DFT results

DFT (LDA) run on RuAuSn4 (P4/mmm) finished: volume = 22 Å3/atom
Stillinger-Weber (force field) run on CdHg2Zn3Se6 (Pmm2) finished: volume = 25 Å3/atom
DFT-r2SCAN run on TiTa4Mo (P-1) finished: volume = 17 Å3/atom
DFT-PBEsol run on BaAl2Si2 (P-3m1) finished: volume = 24 Å3/atom [experiment: BaAl2Si2 (Pnma): volume = 23.17 Å³/atom (90 K, diffraction)]
DFT-PBEsol run on AlTe (C2/m) finished: volume = 24 Å3/atom
DFT-PBEsol run on BaAuAs2 (Cmcm) finished: volume = 24 Å3/atom
MS0 run on BaPbMo2O6 (Fm-3m) finished: volume = 13 Å3/atom
GFN1-xTB (tight binding) run on GaAl2PAs2 (I-4m2) finished: volume = 22 Å3/atom
r2SCAN+rVV10+SOC run on SrMgTl2Cl6 (R-3) finished: volume = 28 Å3/atom
BEEF-vdW run on ScCuRhSi2 (F222) finished: volume = 15 Å3/atom
EAM (force field) run on NiAl5 (C2/m) finished: volume = 16 Å3/atom
MS0 run on Zr4Si2CN (P-3m1), -2.25% biaxial strain in the (0001) plane finished: volume = 15 Å3/atom
DFT-HSE06 run on Nb2Al (P63/mmc) finished: volume = 17 Å3/atom
DFT-PBEsol run on TaW2Ti (Imm2) finished: volume = 16 Å3/atom
r2SCAN+D3(BJ) run on WC-type NbN, -2% uniaxial strain along [11-20] finished: volume = 11 Å3/atom [experiment: unstrained NbN (P-6m2): volume = 10.44 Å³/atom (diffraction)]
DFT-PBEsol run on HfNbTi2C4 (P2/m) finished: volume = 11 Å3/atom
DFT-r2SCAN run on CdTiO3 (Cmc21) finished: volume = 12 Å3/atom [experiment: CdTiO3 (Pna21): volume = 11.03 Å³/atom (diffraction)]
mBEEF run on LiSn2I5 (C2), +2% uniaxial strain along [100] finished: volume = 43 Å3/atom
DFT-r2SCAN run on Ba2VO4 (I4/mmm) finished: volume = 15 Å3/atom
AM05 run on MgPtNiZn (I-4m2) finished: volume = 14 Å3/atom
DFT-PBEsol run on In2AsN (P4/mmm), at 4 GPa finished: volume = 17 Å3/atom
PET-OMAD-S (machine-learned potential) run on cubic ReO3, at 3 GPa finished: volume = 13 Å3/atom [experiment: ReO3 (Pm-3m) at ambient pressure: volume = 13.02 Å³/atom (diffraction)]
rigid-ion Morse (force field) run on MgO (P3m1) finished: volume = 12 Å3/atom [experiment: MgO (Fm-3m): volume = 9.33 Å³/atom (298 K, diffraction)]
DFT-PBEsol run on BaPdGa (P4/nmm) finished: volume = 27 Å3/atom
DFT-HSE06 run on Co3N (P6322), +0.75% uniaxial strain along [0001] (remark: doubtful) finished: volume = 11 Å3/atom
DFT-HSE06 run on LuWO4 (P2/c), +0.8% biaxial strain in the (010) plane finished: volume = 12 Å3/atom
Stillinger-Weber (force field) run on Zn2HgSe2Te (Cm) finished: volume = 26 Å3/atom
PET-OMat-S (machine-learned potential) run on LiYSe2 (P4/mmm) finished: volume = 23 Å3/atom
DFT-HSE06 run on Au6As2O6SeS (R3) finished: volume = 20 Å3/atom
DFT-r2SCAN run on MoN2 (P-6m2), -2% biaxial strain in the (0001) plane finished: volume = 9 Å3/atom
SOGGA run on Ta3MoGe2C2 (P3m1) finished: volume = 14 Å3/atom
DFT-HSE06 run on Ag2CdGeS4 (I-4), +2.25% biaxial strain in the (001) plane finished: volume = 24 Å3/atom